First-principles data

We ran PET-OMAD-S (machine-learned potential) on rock-salt GeS (space group Fm3̄m) (at a pressure of 5 GPa) and found that its mean atomic volume is 17.9 Å^3/atom. Experiment gives GeS (Pnma) at ambient pressure a volume of 20.48 Å³/atom (diffraction).